SrZnF4 in I41/a by DFT (r2SCAN) => electronic contribution to the dielectric constant from r2SCAN 2.23
Cu3Au-type ScIr3, (110) slab by DFT (PBE) => work function φ 4.4 eV
CsPbI3 in P4/mmm, (110) slab by band alignment in G0W0 (on r2SCAN's bands) => G₀W₀ ionization energy (IE) of the lowest-energy facet 6.57 eV, electron affinity from one-shot GW 4.17 eV [measured: CsPbI3 (orthorhombic perovskite, Pnma): ionisation energy = 6.25 eV (film, UPS with fitted band onset)]
CsInS2 in C2/c by r2SCAN+rVV10 => mean atomic volume 33 Å^3/atom
HgFe12O13Cl12 in P21/m by r2SCAN+U+rVV10 => heat of formation -1.4 eV atom⁻¹
Si: silicon with 3 C, 1 O and 1 H added, in charge state −1, structure bbe128 by PBEsol => net change in energy since the start -2.66 eV
LaRuGe3 in I4mm, (112) slab by r2SCAN+rVV10 => specific surface energy 1.4 J m-2
CuAlTe2 in Pmc21, (010) slab by r2SCAN+rVV10 => ionization potential (semilocal DFT) 4.67 eV, electron affinity χ from a semilocal functional 3.43 eV